First-principles data

Pt<sub>5</sub>MgAs [#123] | PBEsol + spin-orbit coupling | electrical resistivity along the a axis at room temperature 21 μΩ cm | resistivity ρ<sub>c</sub> at room temperature 23 μΩ cm
C40 tantalum disilicide [#180] | PBEsol + spin-orbit coupling | electrical resistivity along the a axis at room temperature 41 μΩ cm | resistivity ρ<sub>c</sub> at room temperature 24 μΩ cm; vs experiment: resistivity = 40.1 μΩ cm (CrSi2 type, single crystal, in the basal plane, 298 K), resistivity = 20.2 μΩ cm (CrSi2 type, single crystal, along c, 298 K)
In<sub>6</sub>PdBa [#123] | r2SCAN | electrical resistivity along the a axis at room temperature 13 μΩ cm | resistivity ρ<sub>c</sub> at room temperature 38 μΩ cm
InZr<sub>3</sub>N [#63] | r2SCAN | electrical resistivity along the a axis at room temperature 17 μΩ cm | b-axis resistivity at room temperature 92 μΩ cm | resistivity ρ<sub>c</sub> at room temperature 49 μΩ cm
FeB-type thorium monosilicide | PBEsol + spin-orbit coupling | electrical resistivity along the a axis at room temperature 99 μΩ cm | b-axis resistivity at room temperature 72 μΩ cm | resistivity ρ<sub>c</sub> at room temperature 62 μΩ cm
In<sub>3</sub>CuPt<sub>2</sub>La<sub>3</sub> [#189] | PBEsol + spin-orbit coupling | electrical resistivity along the a axis at room temperature 85 μΩ cm | resistivity ρ<sub>c</sub> at room temperature 21 μΩ cm
VNi2Zn [P4/mmm] | r2SCAN | electrical resistivity along the a axis at room temperature 15 μΩ cm | resistivity ρ<sub>c</sub> at room temperature 9.9 μΩ cm
SrPdIn4 [Cmcm] | r2SCAN | electrical resistivity along the a axis at room temperature 14 μΩ cm | b-axis resistivity at room temperature 28 μΩ cm | resistivity ρ<sub>c</sub> at room temperature 23 μΩ cm
HgSb<sub>2</sub> [#164] | r2SCAN | electrical resistivity along the a axis at room temperature 39 μΩ cm | resistivity ρ<sub>c</sub> at room temperature 29 μΩ cm
L10 AgAu [P4/mmm] | r2SCAN | electrical resistivity along the a axis at room temperature 2.5 μΩ cm | resistivity ρ<sub>c</sub> at room temperature 3.0 μΩ cm
AlLa [#63] | r2SCAN | electrical resistivity along the a axis at room temperature 82 μΩ cm | b-axis resistivity at room temperature 47 μΩ cm | resistivity ρ<sub>c</sub> at room temperature 32 μΩ cm
In<sub>2</sub>PtSr [#63] | PBEsol + spin-orbit coupling | electrical resistivity along the a axis at room temperature 21 μΩ cm | b-axis resistivity at room temperature 30 μΩ cm | resistivity ρ<sub>c</sub> at room temperature 19 μΩ cm
TiGe [#63] | r2SCAN | electrical resistivity along the a axis at room temperature 41 μΩ cm | b-axis resistivity at room temperature 42 μΩ cm | resistivity ρ<sub>c</sub> at room temperature 35 μΩ cm; vs experiment: TiGe (Pnma): resistivity = 152.2 μΩ cm (298 K)
ScZn12 [I4/mmm] | r2SCAN | electrical resistivity along the a axis at room temperature 13 μΩ cm | resistivity ρ<sub>c</sub> at room temperature 7.5 μΩ cm
In<sub>5</sub>IrLa [#123] | PBEsol + spin-orbit coupling | electrical resistivity along the a axis at room temperature 14 μΩ cm | resistivity ρ<sub>c</sub> at room temperature 22 μΩ cm
ordered MnGa<sub>0.5</sub>Al<sub>0.5</sub> [#47] | PBEsol | electrical resistivity along the a axis at room temperature 15 μΩ cm | b-axis resistivity at room temperature 16 μΩ cm | resistivity ρ<sub>c</sub> at room temperature 17 μΩ cm
PtScGe [#62] | r2SCAN | electrical resistivity along the a axis at room temperature 44 μΩ cm | b-axis resistivity at room temperature 22 μΩ cm | resistivity ρ<sub>c</sub> at room temperature 44 μΩ cm
C40 niobium disilicide [#180] | r2SCAN | electrical resistivity along the a axis at room temperature 40 μΩ cm | resistivity ρ<sub>c</sub> at room temperature 21 μΩ cm; vs experiment: resistivity = 39.2 μΩ cm (CrSi2 type, single crystal, in the basal plane, 298 K), resistivity = 22.01 μΩ cm (single crystal, along c, 293 K)
PtGe<sub>2</sub> (platinum digermanide) [#58] | PBEsol + spin-orbit coupling | electrical resistivity along the a axis at room temperature 30 μΩ cm | b-axis resistivity at room temperature 20 μΩ cm | resistivity ρ<sub>c</sub> at room temperature 42 μΩ cm; vs experiment: resistivity = 28.2 μΩ cm
Ga<sub>4</sub>Ba [#139] | r2SCAN | electrical resistivity along the a axis at room temperature 18 μΩ cm | resistivity ρ<sub>c</sub> at room temperature 38 μΩ cm
shandite Sn<sub>2</sub>Ni<sub>3</sub>S<sub>2</sub> | PBEsol + spin-orbit coupling | electrical resistivity along the a axis at room temperature 35 μΩ cm | resistivity ρ<sub>c</sub> at room temperature 82 μΩ cm; vs experiment: resistivity = 40 μΩ cm (polycrystal, 98% dense, 300 K, Linseis LSR3-800)
CuErSb<sub>2</sub> [#129] | r2SCAN | electrical resistivity along the a axis at room temperature 14 μΩ cm | resistivity ρ<sub>c</sub> at room temperature 92 μΩ cm
Co2MnSi [P4/mmm] | PBEsol | electrical resistivity along the a axis at room temperature 6.1 μΩ cm | resistivity ρ<sub>c</sub> at room temperature 11 μΩ cm; vs experiment: Co2MnSi (full-Heusler, Fm-3m): resistivity = 21.7 μΩ cm (300 K, given as conductivity)
FePd5 [Cmmm] | PBEsol | electrical resistivity along the a axis at room temperature 4.5 μΩ cm | b-axis resistivity at room temperature 5.7 μΩ cm | resistivity ρ<sub>c</sub> at room temperature 5.5 μΩ cm
In<sub>2</sub>RhBa [#63] | r2SCAN | electrical resistivity along the a axis at room temperature 23 μΩ cm | b-axis resistivity at room temperature 51 μΩ cm | resistivity ρ<sub>c</sub> at room temperature 27 μΩ cm
Sn<sub>2</sub>PdRhBa [#129] | PBEsol + spin-orbit coupling | electrical resistivity along the a axis at room temperature 23 μΩ cm | resistivity ρ<sub>c</sub> at room temperature 49 μΩ cm
Ag2Au3 [I4/mmm] | PBEsol + spin-orbit coupling | electrical resistivity along the a axis at room temperature 2.8 μΩ cm | resistivity ρ<sub>c</sub> at room temperature 3.8 μΩ cm
AgPtPd<sub>2</sub> [#65] | r2SCAN | electrical resistivity along the a axis at room temperature 9.2 μΩ cm | b-axis resistivity at room temperature 10 μΩ cm | resistivity ρ<sub>c</sub> at room temperature 7.1 μΩ cm
Ti<sub>4</sub>InN<sub>3</sub> [#194] | r2SCAN | electrical resistivity along the a axis at room temperature 72 μΩ cm | resistivity ρ<sub>c</sub> at room temperature 60 μΩ cm
Co3Al9Si [P63/mmc] | r2SCAN | electrical resistivity along the a axis at room temperature 15 μΩ cm | resistivity ρ<sub>c</sub> at room temperature 19 μΩ cm
D023 titanium trialuminide | r2SCAN | electrical resistivity along the a axis at room temperature 9.0 μΩ cm | resistivity ρ<sub>c</sub> at room temperature 18 μΩ cm; vs experiment: TiAl3 (phase not stated): resistivity = 16.5 μΩ cm (fused sample)
AlHfIr<sub>2</sub> [#139] | r2SCAN | electrical resistivity along the a axis at room temperature 140 μΩ cm | resistivity ρ<sub>c</sub> at room temperature 4.1 μΩ cm